Calculated properties

With r2SCAN, we obtain for barium titanate (R3m, no. 160) (remark: without LO-TO splitting) a highest-frequency Γ mode without LO–TO splitting of 870 cm-1. Experiment gives BaTiO3 (tetragonal perovskite, P4mm) a highest zone-centre phonon of 520 cm⁻¹ (powder, 300 K, Raman spectroscopy).